Calculations on NaBaSrO6Cl (F-43m) with DFT (PBE) yield an average electron effective mass of 0.52 mₑ.
Calculations on the (100) surface of CaAg (Cmcm) (8.1 Å film) with DFT (PBEsol) yield a mean NN distance of 2.917 Å, a slab thickness between the outermost nuclei of 5.895 Å and a minimum nearest-neighbour distance of 2.771 Å.
With r2SCAN meta-GGA, we obtain for the (10-10) surface of alpha-NaFeO2-type KBiS2 (6.0-Å-thick slab) a surface formation energy of 0.76 J/m2.
Calculations on substitutional nickel on the iron site in Cr3Fe3Ir2 (P-6m2) (sublattice concentration 1/9) with DFT (PBE) yield an electronic density of states near the Fermi level (within about 0.4 eV) of 1.034 states/eV per atom.
With PET-OMat-S+D3(BJ) (machine-learned potential), we obtain for Sb2SeTe2 (R3m) an atomic volume of 29.8 Å^3/atom. In the lab, Sb2SeTe2 (R-3m) shows a volume of 30.32 Å³/atom (302 K, diffraction).
Calculations on a (110)-oriented film of Ca (around 14 Å in thickness) with PBE+D3 yield a theoretical bandgap energy of 0.00 eV.
Calculations on neutral sulfur on the molybdenum site in MoWS4 (P-6m2) (pure-element reservoirs, 24-atom supercell) with DFT (PBE) (remark: doubtful: it includes the strain energy of another functional's geometry) yield a defect formation energy of 6.21 eV.
Calculations on the (11-20) surface of MgZn3S2Se2 (P3m1) (8.0-Å-thick slab) with DFT (PBE) yield a mean NN distance of 2.368 Å, a slab thickness between the outermost nuclei of 6.768 Å and a minimum nearest-neighbour distance of 2.269 Å.